At the r2SCAN+U level, CrInO2 (space group #166) shows a formation energy of -1.9 eV/atom.

At the DFT (r2SCAN) level, Sn2Zn3PtPd (space group #194) shows a volume of 18 Å³/atom.

At the DFT (r2SCAN) level, Au3Zr3Mg2 (space group #193) shows a states at the Fermi level per eV per atom of its element (Zr 4d) of 0.82 and a states at the Fermi level per eV per atom of its element (Au 5d) of 0.086.

According to r2SCAN+rVV10, Ba2OIF (space group #67) has a field gradient Vzz (Ba) of 11.3 ×10²¹ V/m², a field gradient's asymmetry (Ba) of 0.03, a quadrupole coupling size (Ba) of 64.5 MHz, a highest NQR line (Ba) of 32.3 MHz, a field gradient Vzz (O) of 0.98 ×10²¹ V/m² and a field gradient's asymmetry (O) of 0.78.

According to r2SCAN+rVV10, MgAgFrS2 (space group #67) has a volume of 27 Å³/atom.

At the r2SCAN+U level, MoHf2O6 (space group #2) shows a sizes of spin moments (with spin-orbit coupling, Mo) of 1.15 μB and a net spin moment (with spin-orbit coupling) of 2.00 μB per formula unit.

At the r2SCAN shifted to the HSE06 gap level, CmNbO4 (space group P2/c) shows an onset of direct absorption at 1 per μm of 4.81 eV, a theoretical onset above band gap of 0.22 eV, an onset of direct absorption at 10 per μm of 4.93 eV, a direct absorption at 589 nm of 0.00 per μm and an efficiency of an ideal solar cell 0.5 μm thick by direct absorption of 0.0 %.

According to hybrid DFT (HSE06), Bi2BaO5 (space group #63) has a theoretical band gap of 0.0 eV.

At the DFT (r2SCAN) level, Sc3CuIn3Si2 (space group P-62m) shows a resistivity times mean free path along worst axis of 26.0 ×10⁻¹⁶ Ω m².

According to DFT (r2SCAN), Pt2Mg3 (space group #71) has a mean interband ε2 from 800 to 2500 nm of 16.

According to DFT (r2SCAN), InCa3As2N (space group #71) has an interband ε2 (3 eV) of 15 and an interband ε2 (5 eV) of 7.4.

According to DFT (r2SCAN), Y2Ge5 (space group #59) has an absorption of a small sphere in water (400 to 700 nm) of 17 μm²/μm³ and an absorption of a small sphere in water (700 to 1350 nm) of 4.1 μm²/μm³.

According to DFT (r2SCAN), Ag3BSe4 (space group #31) has a states at the Fermi level of 0.72 per eV per atom.

At the DFT (r2SCAN) level, Au3Mn (space group #59) shows a states at the Fermi level of 0.36 per eV per atom.

At the DFT (r2SCAN) level, PuBaCsO4 (space group #107) shows a formation energy of -2.8 eV/atom.

In the lab, WRh3 (P63/mmc) shows a volume of 14.00 Å³/atom (diffraction). At the DFT (r2SCAN) level, WRh3 (space group Pmmn) shows a volume of 14 Å³/atom.